First-principles data

We ran DFT-LDA on ZrCo2Ga Heusler alloy (-2% (001) biaxial strain) (remark: doubtful) and found that its volume is 13.0 Å³/atom. We ran DFT (PBEsol) on DyPtPb in #216 (remark: not the ground state) and found that its volume is 24.7 Å³/atom. When Ag2AlGaS4 in #82 is calculated with PET-MAD-S 1.6+D3(BJ) (machine-learned potential), the volume is 21.0 Å³/atom. We ran r2SCAN meta-GGA on Ta3Sn in #223 (+1% (110) biaxial strain) and found that its volume is 18.7 Å³/atom. In experiments on unstrained Ta3Sn (Pm-3n), the volume is 18.36 Å³/atom (diffraction).